Computed values

When ordered MgSe0.25Te0.75 (space group No. 8) (-1.5% isotropic strain within the (001) plane) is calculated with GGA-PBE, the volume is 31.9 Å^3/atom.
Experimentally, Cs2NaBiF6 (Fm-3m) has a volume of 19.40 Å³/atom (diffraction). We ran MACE-MPA-0 (machine-learned potential) on double perovskite Cs2NaBiF6 and found that its volume is 20.8 Å^3/atom.
Experimentally, Cr2Te3 (P-31c) has a volume of 24.27 Å³/atom (diffraction). When chromium(III) telluride (Cr2Te3) (space group No. 148) is calculated with LDA, the volume is 21.8 Å^3/atom.
When wurtzite Si0.5Ge0.5 (space group No. 186) is calculated with r²SCAN, the volume is 21.4 Å^3/atom.